First-principles data

GaAlN2 (P3m1) was studied in PBE+D3(BJ) (remark: without LO-TO splitting), where its top optical phonon equals 704 cm-1.
Within PBE, Ba2ZrPbO6 (Fm-3m) (-3% biaxial strain in the (001) plane, other dimensions held) (remark: doubtful) is found to have a hole mass (harmonic mean over directions) of 1.239 m_e.
rutile ZnF2 (P42/mnm) (+3% uniaxial strain along [001]) was studied in LDA, where its mean electron mass equals 0.42 m_e.
ordered Al0.75Ga0.25Sb0.5As0.5 (Cmm2) (+3.6% biaxial strain in the (001) plane) was studied in PBEsol (remark: doubtful: the gap is so narrow that the bands may be inverted), where its hole mass (harmonic mean over directions) equals 0.086 m_e.
Within rev-vdW-DF2, NbTi3O8 (P2/m) (remark: doubtful: it includes the strain energy of another functional's geometry) is found to have an energy relative to the C2/m structure of -4.49 meV/atom.
indium monoantimonide was studied in PBEsol, where its volume equals 35 Å³/atom. In experiments on InSb (F-43m), the volume is 34.12 Å³/atom (diffraction).
A sheet of SbNbC2 was studied in HSEsol, where its theoretical smallest direct gap equals 2.245 eV.
CaBeS4 (P21/c) was studied in PET-MAD-S 1.6 (machine-learned potential), where its bulk modulus equals 66 GPa.
Within revPBE, rhombohedral tetraaluminium tricarbide (+4.5% biaxial strain in the (0001) plane) is found to have a mean electron mass of 0.29 m_e.
PbCdH4 (P4/mmm) was studied in PET-MAD-S 1.6 (machine-learned potential), where its lowest optical phonon at the zone centre (negative if imaginary) equals -567.2 cm⁻¹.
Within MACE-MPA-0 (machine-learned potential), Cu2OSe (P-4m2) is found to have an elastic constant C44 of 3.44 GPa.
Within PBE, palladium is found to have a longitudinal speed of sound in a polycrystal of 4.431 km/s, a transverse speed of sound in a polycrystal of 1.943 km/s and an elastic Debye temperature of 263.1 K. When Pd (Fm-3m) is measured, the longitudinal speed of sound is 4.57 km/s (ultrasonic), the transverse speed of sound is 1932 m/s (polycrystal, 293 K) and the Debye temperature is 283 K (calorimetric, low-temperature specific heat).
Within r2SCAN, SrMg3 (P63/mmc) is found to have a lattice constant a of 7.250 Å, a lattice constant c of 5.290 Å, a density of 2.214 g/cm³, a mean distance to the nearest neighbour of 3.280 Å, a shortest distance from Mg to its first shell of neighbours of 3.196 Å and a longest distance from Mg to its first shell of neighbours of 4.054 Å.
La3CI5 (P-1) was studied in PBEsol, where its theoretical band gap equals 0.1 eV.
MgCr2O4 (I41/amd) (+2% biaxial strain in the (001) plane) was studied in mBJ, where its theoretical band gap equals 3.5 eV. In the lab, MgCr2O4 (Fd-3m) shows a band gap of 3.1 eV (nanostructure).
Si6Ge5Sn (Cm) (+1.5% shear strain between [010] and [100]) was studied in PBE, where its energy relative to the unstrained cell equals 0.837 meV/atom and its shear stress equals 0.679 GPa.
CeNiPdAl3 (P63/mmc) was studied in PET-OMat-S (machine-learned potential), where its elastic constant C44 equals 73.24 GPa, its Poisson's ratio (Hill average) equals 0.250, its longitudinal speed of sound in a polycrystal equals 5.575 km/s, its transverse speed of sound in a polycrystal equals 3.220 km/s and its elastic Debye temperature equals 411.7 K.
CrPbP (P21/c) was studied in PBE, where its net moment equals 0.7 μB/atom.
Within HSE06@PBE, carborundum (Amm2) is found to have a theoretical band gap of 1.1 eV. In experiments on SiC (4H), the band gap is 3.2 eV (approximate value).
Sc2O2Se (I4/mmm) was studied in HSE06, where its theoretical band gap equals 2.0 eV.
Within MACE-MPA-0 (machine-learned potential), TiSnP2I2 (Pm) (remark: doubtful: it includes the strain energy of another functional's geometry) is found to have an energy of formation of -0.3 eV/atom.
Sr2AsH (P4/mmm) was studied in r2SCAN (remark: doubtful), where its density of states within about 0.2 eV of the Fermi level equals 0.022 states/eV per atom.
potassium aurate(III) (Cmcm) (-2% uniaxial strain along [001]) was studied in PBE, where its lattice constant a equals 4.537 Å, its lattice constant b equals 12.11 Å, its lattice constant c equals 5.950 Å, its density equals 5.449 g/cm³, its mean distance to the nearest neighbour equals 2.192 Å and its shortest distance from K to its first shell of neighbours equals 2.711 Å. In the lab, unstrained KAuO2 (Pmmm) shows a density of 7.06 g/cm³ (X-ray powder diffraction).
MgTiO3 (I4/mcm) was studied in PET-OMat-S+D3(BJ) (machine-learned potential), where its volume equals 10 Å³/atom. As measured, MgTiO3 (R-3) has a volume of 10.25 Å³/atom (diffraction).
ordered CdS0.5Se0.5 (P3m1) (+1.5% uniaxial strain along [11-20]) was studied in Stillinger-Weber (force field), where its volume equals 26 Å³/atom.
Within revPBE, NbZr3O8 (P-4m2) (at 4.5 GPa) (remark: doubtful) is found to have a density of states within about 0.4 eV of the Fermi level of 0.255 states/eV per atom.
sodium auride (Fd-3m) was studied in PET-OMat-S (machine-learned potential) (remark: without LO-TO splitting), where its top optical phonon equals 189 cm-1.
A sheet of Sb2SSeI2 was studied in HSE06@PBE, where its ionization energy equals 6.5 eV.
Within HSE06, MgMnS2 (C2/m) is found to have a theoretical band gap of 3.0 eV.
Within PBE, TaSi3C4 (P3m1) (-1.5% uniaxial strain along [11-20]) is found to have a density of states within about 0.4 eV of the Fermi level of 0.159 states/eV per atom, an energy relative to the unstrained cell of 3.094 meV/atom and a uniaxial stress, positive in tension of -5.819 GPa.
Cs4CdMn3F12 (R-3m) was studied in PBE+U, where its energy of formation equals -2.9 eV/atom.
HfGeSiN4 (Pm) was studied in MACE-MPA-0 (machine-learned potential), where its volume equals 13 Å³/atom.